{"compound": "Ni₉Pt₂Co", "space_group": "P4/mmm, No. 123", "method": "PET-OMat-S (machine-learned potential)", "shear modulus (Hill average) [GPa]": 90.13, "Young's modulus (Hill average) [GPa]": 235.6, "elastic constant C11 [GPa]": 279.5, "elastic constant C12 [GPa]": 163.9, "elastic constant C13 [GPa]": 166.0, "elastic constant C33 [GPa]": 280.5}
{"compound": "MoVC₂", "space_group": "R-3m, No. 166", "method": "PET-OMat-S (machine-learned potential)", "elastic constant C44 [GPa]": 203.0, "Poisson's ratio (Hill average)": 0.237, "longitudinal speed of sound in a polycrystal [km/s]": 8.539, "transverse speed of sound in a polycrystal [km/s]": 5.013, "elastic Debye temperature [K]": 775.5}
{"compound": "PtHfTe₄", "space_group": "P2/m, No. 10", "method": "DFT-LDA", "density of states within about 0.2 eV of the Fermi level [states/eV per atom]": 0.404}
{"compound": "ReMoS₂Se₂", "space_group": "P3m1, No. 156", "method": "r2SCAN+rVV10", "density of states within about 0.2 eV of the Fermi level [states/eV per atom]": 0.609}
{"compound": "Ti₂CaPbO₆", "space_group": "P4/mmm, No. 123", "method": "LDA (VWN)", "calculated band gap [eV]": 1.87}
{"compound": "rocksalt vanadium(II) oxide", "space_group": "Fm-3m, No. 225", "system": "-3% biaxial strain in the (110) plane", "method": "DFT-LDA", "net magnetic moment [μB per atom]": 0.00}
{"compound": "2H-metallic silver", "system": "-2.4% biaxial strain in the (0001) plane", "method": "PET-OMAD-S (machine-learned potential)", "remark": "without LO-TO splitting", "highest zone-center phonon frequency [cm⁻¹]": 173}
{"compound": "AlAgCoIr", "space_group": "F-43m, No. 216", "method": "GGA-PBE", "lowest optical phonon at the zone centre (negative if imaginary) [cm⁻¹]": 129.6}
{"compound": "Li4TiO4", "space_group": "Cmcm", "system": "+4.5% shear strain between [001] and [010]", "method": "DFT-LDA", "remark": "doubtful", "hole mass (harmonic mean over directions) [m_e]": 2.342}
{"compound": "AlB₃As₄", "space_group": "Imm2, No. 44", "method": "DFT-LDA", "remark": "doubtful", "density of states within about 0.2 eV of the Fermi level [states/eV per atom]": 0.053}
{"compound": "lutetium orthotantalate (LuTaO₄)", "space_group": "P-4m2, No. 115", "method": "HSE06@PBE", "calculated band gap [eV]": 4.52}
{"compound": "TaNbN2", "space_group": "C2/m", "system": "+1.5% biaxial strain in the (001) plane", "method": "GGA-PBEsol", "longest distance from N to its first shell of neighbours [Å]": 2.235, "strain normal to the (001) plane [%]": -0.948}
{"compound": "CoFe₂Mn", "space_group": "P-6m2, No. 187", "method": "GGA-PBE", "remark": "doubtful", "lattice constant a [Å]": 2.478, "lattice constant c [Å]": 7.966, "density [g/cm³]": 8.843, "mean distance to the nearest neighbour [Å]": 2.439}
{"compound": "Pb₅STe₄", "space_group": "I4/mmm, No. 139", "system": "+2% biaxial strain in the (001) plane", "method": "GGA-PBEsol", "remark": "doubtful", "hole mass (harmonic mean over directions) [m_e]": 0.124}
{"compound": "Ru₄GeSi₃", "space_group": "R3, No. 146", "method": "GW (G0W0@PBE)", "calculated band gap [eV]": 0.38}
{"compound": "SnSiO₄", "space_group": "Pc, No. 7", "method": "HSE06@PBE", "calculated smallest direct gap [eV]": 5.147}
{"compound": "Ga3PAs2", "space_group": "P63mc", "system": "+1.6% biaxial strain in the (10-10) plane", "method": "GGA-PBE", "volume [Å³ per atom]": 23.6}
{"compound": "Mo₃NbN₄", "space_group": "P-6m2, No. 187", "system": "+1% biaxial strain in the (0001) plane, other dimensions held", "method": "GGA-PBE", "remark": "doubtful: the average over energy may be far from the value at the Fermi level itself, and can even change the other way", "density of states within about 0.4 eV of the Fermi level [states/eV per atom]": 0.468}
{"compound": "Re₄Te₇S", "space_group": "Cm, No. 8", "method": "rev-vdW-DF2", "density [g/cm³]": 9.599, "mean distance to the nearest neighbour [Å]": 2.621, "lattice constant a [Å]": 28.60, "lattice constant b [Å]": 3.316, "lattice constant c [Å]": 6.234, "β of the conventional cell [°]": 102.2}
{"compound": "L11 CuNi", "space_group": "R-3m, No. 166", "method": "AM05", "density of states within about 0.2 eV of the Fermi level [states/eV per atom]": 0.862, "mean Fermi velocity [10⁵ m/s]": 3.465}
{"compound": "TaScAs₂Cl₂", "space_group": "P2/m, No. 10", "method": "PBE+D3(BJ)", "formation energy [eV per atom]": -0.77}
{"compound": "MoWS₃Se", "space_group": "P3m1, No. 156", "system": "at 1 GPa", "method": "GFN1-xTB (tight binding)", "volume [Å³ per atom]": 17.4}
{"compound": "PbCdSSe", "space_group": "R3m, No. 160", "method": "AM05", "formation energy [eV per atom]": -0.54}
{"compound": "WTaS₂Te₂", "space_group": "Cm, No. 8", "system": "+3% uniaxial strain along [010], other dimensions held", "method": "rev-vdW-DF2", "density of states within about 0.2 eV of the Fermi level [states/eV per atom]": 0.669, "energy relative to the unstrained cell [meV/atom]": 9.030, "uniaxial stress, positive in tension [GPa]": 4.439}
{"compound": "rhombohedral tetraaluminium tricarbide", "method": "GGA-PBEsol", "remark": "without LO-TO splitting", "highest zone-center phonon frequency [cm⁻¹]": 860, "observed": "highest zone-centre phonon 864 cm⁻¹ (the highest of six Raman-active modes, at room temperature, by Raman spectroscopy, on a powder)"}
{"compound": "CdNiMn₂", "space_group": "P4/mmm, No. 123", "method": "vdW-DF2", "net magnetic moment [μB per atom]": 2.01}
{"compound": "Sn₂CuAu", "space_group": "P-3m1, No. 164", "method": "PBEsol+D3(BJ)", "calculated band gap [eV]": 0.00}
{"compound": "β-trisilicon tetranitride", "system": "+2.4% biaxial strain in the (0001) plane", "method": "SevenNet-l3i5 (machine-learned potential)", "energy relative to the unstrained cell [meV/atom]": 19.37, "mean in-plane stress, positive in tension [GPa]": 11.85}
{"compound": "Heusler MnCo₂Ti", "method": "optB88-vdW", "volume [Å³ per atom]": 12.4}
{"compound": "ZnCd₂MgO₄", "space_group": "P3m1, No. 156", "method": "DFT-LDA", "remark": "doubtful: the gap is so narrow that the bands may be crossed or inverted", "calculated band gap [eV]": 0.11}
{"compound": "CrB-type nickel monoboride", "system": "-0.75% uniaxial strain along [001]", "method": "PET-MAD-S 1.6 (machine-learned potential)", "remark": "without LO-TO splitting", "highest zone-center phonon frequency [cm⁻¹]": 743}
{"compound": "NbScBa₂O₆", "space_group": "P4/mmm, No. 123", "method": "HSEsol", "calculated smallest direct gap [eV]": 1.940}